Calculated properties

crystal, space group, system, method, incompressibility [GPa], experimental value
HfN4Ti2Zr, "Cmmm, #65", -, PET-OMAD-S (machine-learned potential), 265, -
BN, F-43m, -, rev-vdW-DF2, 378, bulk modulus = 369 GPa (cubic)
L12 NbZn3, -, -, DFT-PBEsol, 139, -
CoSn8Zn, "C222, #21", -, PET-OMat-S (machine-learned potential), 48, -
HgSSeZn, "R3m, #160", -, DFT-PBE, 52, -
O6SnSr2Ti, "P4/mmm, #123", -, DFT-PBE, 155, -
INb2Se8, "I422, #97", -, PET-MAD-S 1.6 (machine-learned potential), 18, -
Ni3Zn, "Pm-3m, #221", cell parameters taken from Ni3Si, DFT (LDA), 282, -
GaInSe2, "R3m, #160", -, vdW-DF-cx, 30, -
CeCuO4Pb, "I4mm, #107", -, SevenNet-0 (machine-learned potential), 39, -
B2 nickel monoaluminide, "Pm-3m, #221", cell parameters taken from RuAl, DFT (LDA), 100, unstrained NiAl (Pm-3m): bulk modulus = 158 GPa
Ba2LiO6Re, "Fm-3m, #225", cell parameters taken from LiSr2ReO6, DFT-PBEsol, 149, -